Simulation summary

crystal, space group, case, theory, remark, result, measured
Cd2Zn2TeSe3, C2, -, r2SCAN meta-GGA, -, "theoretical smallest direct band-gap energy E_g,dir 1.27 eV", -
Zn₂CoTeO₆, "C2/c, monoclinic", -, r2SCAN+U, -, "thermal-conductivity-weighted median phonon mean free path Λ_50 at room temperature (Boltzmann transport, r2SCAN with Hubbard U) 115.5 nm; Γ_4ph/Γ_total of heat-carrying phonons at room temperature (r2SCAN+U, BTE) 5.2 %; gain in phonon thermal conductivity at room temperature with a single isotope per element (r2SCAN with a Hubbard U) 1.17 %", -
scandium chromium carbide (ScCrC₂), "P6₃/mmc, hexagonal", (101̄0)-oriented surface, r2SCAN meta-GGA, -, γ_surf 1.9 J m-2, -
Cd5OS4, I-4, -, "r2SCAN+rVV10, for one domain at 0 K", -, unsigned longitudinal piezoelectric modulus d in the c direction 0.0 pC/N, -
InSbSe(101) slab, "Pnma, orthorhombic", -, r2SCAN+rVV10, -, γ_surf 0.3 J m-2, -
Al₂SiTe, "I4̄2d, tetragonal", -, "r2SCAN+rVV10 with independent particles and HSE06's gap, where absorption reaches 1 per μm", 0.95 eV above the gap, photon energy at which the absorption coefficient reaches 1 μm⁻¹ 2.53 eV, -
wolframite indium orthotantalate, "P2/c, monoclinic", -, HSE06 hybrid DFT, -, cell volume per atom 12 Å³/atom, volume = 11.98 Å³/atom (diffraction)
triclinic distrontium divanadate, -, -, an optimally tuned hybrid (PBE-based), -, short-range HFX fraction α_SR (tuned) 23.3 %; Wannier function spread (tuning orbital) 1.04 Å², -
silicon(IV) selenide, "P2₁/c, monoclinic", -, HSE06+D3, -, theoretical band gap E_g 3.1 eV, SiSe2 (phase not stated): band gap = 2.4 eV
V₂Si₂O₇, "P1̄, triclinic", temperature: 300, "Boltzmann equation in PET-OMat, on a structure that the potential relaxed and DFT didn't", without scattering by spins, "κ_ph,b (300 K, MLIP + BTE) 7.16 W/m-K; c-axis lattice thermal conductivity at room temperature from the Boltzmann transport equation with a machine-learned potential 9.45 W/m-K", -
Cu₂CdGeSeS₃, "Cm, monoclinic", -, "strained cells' levels (r2SCAN, without spin-orbit coupling)", -, deformation potential constant E_1 for electrons 5.8 eV, -
silver magnesium gallium selenide (AgMg₂GaSe₄), "I4̄2m, tetragonal", -, Boltzmann equation in r2SCAN+rVV10, -, "off-diagonal share of the lattice thermal conductivity at room temperature from r2SCAN Boltzmann transport 4.04 %; r2SCAN Boltzmann-transport lattice thermal conductivity anisotropy (highest/lowest direction) at room temperature 1.07; lattice thermal conductivity along the least conductive direction at room temperature (dispersion-corrected r2SCAN) 2.27 W/m-K; mean relative phonon linewidth at room temperature (BTE, r2SCAN) 1.98 %; κ_l,avg (300 K, phonon BTE, r2SCAN) 2.38 W/m-K", -